Calculated properties

Q: What does DFT-PBEsol give for AlVSe4 [I-4]?
A: The E_form is -0.5 eV atom⁻¹.

Q: What does optB86b-vdW give for Co8Sb3As [P4mm] (spins ferromagnetic) (remark: doubtful: it includes the strain energy of another functional's geometry)?
A: The E_form is 0.1 eV atom⁻¹.

Task: estimate the DFT-PBE result for zinc-blende GaP.
Answer: E_form -0.4 eV atom⁻¹
Measurements on it find a formation enthalpy of -102.5 kJ/mol (zincblende, 300 K).

Q: What does DFT (LDA) give for ordered Sc0.5Al0.5N [I4_1/amd]?
A: The E_form is -2.1 eV atom⁻¹.

Q: What does revPBE give for β-Si3N4 [P6_3/m] (P63/m before relaxation) (remark: doubtful: it includes the strain energy of another functional's geometry)?
A: The E_form is -0.8 eV atom⁻¹.
As measured, Si3N4 (P63/m) has a formation enthalpy of -828 kJ/mol (powder, 298.15 K, fluorine combustion calorimetry).

Q: What does DFT-PBE give for MgTiO3 [I4/mcm]?
A: The E_form is -2.7 eV atom⁻¹.
Experiment gives MgTiO3 (R-3) a formation enthalpy of -1571.8 kJ/mol, or -3.2581 eV/atom (298 K).

Q: What does DFT (r2SCAN) give for Ti2SSe2Te [P3m1] (remark: doubtful: it includes the strain energy of another functional's geometry)?
A: The E_form is -1.1 eV atom⁻¹.

Task: estimate the PET-MAD-S 1.6 (machine-learned potential) result for Ta2Si4C5 [R-3m] (remark: doubtful: it includes the strain energy of another functional's geometry).
Answer: E_form -0.1 eV atom⁻¹

Task: estimate the DFT-PBE result for ordered In0.5Ga0.5N [P3m1].
Answer: E_form -0.1 eV atom⁻¹

Task: estimate the DFT (r2SCAN) result for a free-standing 2D crystal of Bi2Te2S (remark: doubtful: it includes the strain energy of another functional's geometry).
Answer: E_form -0.3 eV atom⁻¹

Task: estimate the PET-OMat-S (machine-learned potential) result for RhCu2Al6 [C2/m].
Answer: E_form -0.3 eV atom⁻¹

Q: What does rev-vdW-DF2 give for SnH [P42/mmc]?
A: The E_form is 0.4 eV atom⁻¹.

Q: What does PET-OMAD-S (machine-learned potential) give for ordered Mg0.4Zn0.6Se0.4Te0.6 [R3m]?
A: The E_form is -0.7 eV atom⁻¹.

Task: estimate the PET-MAD-S 1.6 (machine-learned potential) result for LaSc2S4I [P4/mmm].
Answer: E_form -2.1 eV atom⁻¹

Q: What does DFT-PBEsol give for Pb2F3Cl [R3m]?
A: The E_form is -2.0 eV atom⁻¹.

Q: What does DFT-PBEsol give for ordered Mg0.25Cd0.25Zn0.5Te [Pm]?
A: The E_form is -0.4 eV atom⁻¹.